formula & space group & system & theory & remark & result & lab value \\
\hline
O8TaTiZr2 & C2/m & - & GGA-PBE & - & maximum local spin moment 0.627 μ_B & - \\
In3N4Y & R-3m & - & HSE & - & theoretical smallest valence-to-conduction band gap at the same k-point 1.842 eV & - \\
SiO2 & P6222 & +0.5% uniaxial strain along [1-100] & PBE+D3(BJ) & doubtful & reciprocal of the direction-averaged inverse hole effective mass 2.999 m_0 & - \\
F3In & Pm-3m & - & GGA-PBE & - & Hill shear modulus 34.52 GPa; VRH Young's modulus 91.36 GPa; C11 214.2 GPa; C12 22.18 GPa; C44 14.49 GPa & - \\
MgSc2GeO6 & P21/c & at 10 GPa & GGA-PBEsol & - & CBM effective mass 1.66 m_0 & - \\
Ga3AlO6 & R3 & +1.5% biaxial strain in the (0001) plane & MACE-MPA-0 (machine-learned potential) & - & average volume per atom 10 Å³/atom & - \\
HfO8Ti2V & P-4m2 & - & HSE & - & maximum local spin moment 1.004 μ_B & - \\
FeHo2O6Tc & I4/m & - & PBE+U & - & average volume per atom 12 Å³/atom & - \\
HfN2W & C2/m & - & PET-OMAD-S (machine-learned potential) & - & formation energy from the elements -1.0 eV/atom & - \\
RuRhTi2 & P4/mmm & - & PW91 & - & theoretical bandgap energy 0.0 eV & - \\
NaI & Fm-3m & +1% biaxial strain in the (111) plane & PBE0 & - & theoretical smallest valence-to-conduction band gap at the same k-point 5.357 eV & unstrained NaI (Fm-3m): band gap 5.9 eV (at an uncertain temperature) \\
C4NbW3 & Imm2 & -3% isotropic strain within the (100) plane & GGA-PBE & - & longest C–neighbour distance in the first coordination sphere 2.229 Å; relative change in the (100) interplanar spacing 2.254 % & - \\
ordered ScIn0.5Ga0.5O3 & R3 & - & GW (G₀W₀@PBE) & - & theoretical bandgap energy 4.5 eV & - \\
KCu3O2 & R-3m & at 2.5 GPa & BLYP & - & CBM effective mass 1.29 m_0 & - \\
SrV2P4O14 & P-1 & -0.75% uniaxial strain along [010] & GGA-PBEsol & - & maximum local spin moment 1.880 μ_B; elastic strain energy 0.193 meV per atom; σ (uniaxial, tension positive) -0.673 GPa & - \\
MoSSe & - & freestanding sheet, in-plane εxx = εyy = -2% & GGA-PBEsol & - & elastic strain energy 12.75 meV per atom; mean normal membrane stress (tension positive) -3.449 N/m & - \\